Simulation summary

formula, space group, method, calculated E_gap [eV], experiment
Al2S6Zn3, C2, G0W0 with spin-orbit coupling, 4.31, -
C40 Si2Ta, P6_422, r2SCAN, 0.00, "band gap 0 eV (a metal, no gap)"
N8Y5Zr3, R-3m, r2SCAN, 0.00, -
As2Mg2Zn, P3m1, an optimally tuned hybrid with spin-orbit coupling, 1.16, -
LiN4ReSr2, P2_1/m, DD-r2SCANH with spin-orbit coupling, 3.49, -
GaPSZn, R3m, r2SCAN+rVV10, 2.24, -
H3NaO6Se2, P2_1/c, HSE06, 5.77, "optical gap 4.95 eV (α, single crystal, 293 K, optical absorption edge)"
Cu2O2Ra, I4_1/amd, HSE06, 2.60, -
Li2Tl, Cmcm, r2SCAN, 0.00, -
C2NbTa, R-3m, r2SCAN, 0.00, -
RbOCN, Ima2, TASK, 7.62, -
AlGaN2, P3m1, HSE06, 4.25, -
double perovskite BiLuO6Sr2, -, HSE06, 3.60, -
Ca2IP, R-3m, DD-r2SCANH with spin-orbit coupling, 2.84, -
Sr2YNbO6, P21/c, r2SCAN, 3.84, "band gap 3.9 eV (powder, diffuse reflectance)"
wurtzite-derived Mg2N3P, -, an optimally tuned hybrid, 5.96, "band gap 5.0 eV (powder, diffuse reflectance)"